Calculated properties

Task: estimate the PBE+D3(BJ) result for beta-BiI.
Answer: CBM effective mass 0.16 mₑ
Measurements on it find an electron mass of 0.15 m_e (2.6e+18 carriers per cm³, in the basal plane, Shubnikov-de Haas cyclotron mass).

Task: estimate the GFN1-xTB (tight binding) result for Ti$_4$CN (I$\bar{4}$m2) (+1% uniaxial strain parallel to [100]).
Answer: strain energy 0.685 meV/atom and uniaxial stress (tension positive) 1.682 GPa

Task: estimate the MACE-MPA-0 (machine-learned potential) result for NaAu$_4$Bi$_2$ (R$\bar{3}$m).
Answer: formation enthalpy -0.1 eV/atom

Q: What does rVV10 give for TaWCN (Cm)?
A: The density of states at the Fermi level is 0.088 states/eV per atom.